Simulation summary

orthorhombic ZnSiN2 (space group Pna21), at 5 GPa by DFT-r2SCAN => enthalpy relative to the R3m structure -334.9 meV/atom
AgSbPCl (space group Pm), at 1.5 GPa by DFT-PBE => lattice constant a 3.812 Å, lattice constant b 4.031 Å, lattice constant c 11.53 Å, density 5.626 g/cm³, mean distance to the nearest neighbour 2.637 Å
rhombohedral AgAsS2 (space group R-3, No. 148), ε_biax = -1% in the (0001) plane by PBE+D4 => calculated band gap 0.97 eV [experimental value: unstrained AgAsS2 (phase not stated): band gap 1.95 eV]
rhombohedral ordered Sn0.5Si0.5C (space group R3m, No. 160) by DFT-PBEsol => lowest optical phonon at the zone centre (negative if imaginary) 167.2 cm⁻¹
orthorhombic NbTa2Si6 (space group C222, No. 21), ε_biax = +1.5% in the (001) plane by DFT-r2SCAN => volume 14.8 Å³ per atom
cubic TiBaO3 (space group Pm-3m, No. 221), under uniaxial strain of +2% in the [111] direction by DFT-PBE => lattice constant a 4.050 Å, density 5.832 g/cm³, mean distance to the nearest neighbour 2.188 Å, shortest distance from O to its first shell of neighbours 2.025 Å, longest distance from O to its first shell of neighbours 2.025 Å, mean transverse strain -0.388 % [experimental value: unstrained TiBaO3 (cubic perovskite, Pm-3m): a = 4.012 Å (phase stable above 393 K); unstrained TiBaO3 (cubic, Pm-3m): density 6.02 g/cm³]
hexagonal In3P2As (space group P63mc, No. 186) by GFN1-xTB (tight binding) => bulk modulus 63 GPa
CsLaNb2O7 (space group P4/mmm), +1% uniaxial strain along [100] by HSE06@PBE => calculated smallest direct gap 3.770 eV
monoclinic ordered Zn0.75Hg0.25Se (space group Pm, No. 6), ε_biax = -1.5% in the (010) plane by MACE-MPA-0+D3(BJ) (machine-learned potential) => energy relative to the unstrained cell 3.279 meV/atom, mean in-plane stress, positive in tension -1.417 GPa
monoclinic VTa3O10 (space group Pm, No. 6), ε_biax = -1.6% in the (001) plane by SevenNet-l3i5 (machine-learned potential) => volume 13.5 Å³ per atom
rhombohedral Ag2AuIrLu4 (space group R-3m, No. 166), under uniaxial strain of -3.6% in the [0001] direction by DFT (LDA) => density of states within about 0.2 eV of the Fermi level 0.563 states/eV per atom
rhombohedral Zr3Si3N8 (space group R3, No. 146) by PET-OMat-S (machine-learned potential) => lowest optical phonon at the zone centre (negative if imaginary) 107.2 cm⁻¹
monoclinic AuNi (space group C2/m, No. 12) by SevenNet-l3i5 (machine-learned potential) => volume 14.6 Å³ per atom
corundum (Al2O3) by DFT-PBEsol => mean electron mass 0.38 electron masses
tetragonal CuMg4O5 (space group I4/mmm, No. 139) by SevenNet-l3i5 (machine-learned potential) => volume 9.6 Å³ per atom
BaSi (space group Cmcm), at 0.5 GPa by SevenNet-l3i5 (machine-learned potential) => volume 31.4 Å³ per atom [experimental value: BaSi (Cmcm) at ambient pressure: volume 30.97 Å³/atom (diffraction)]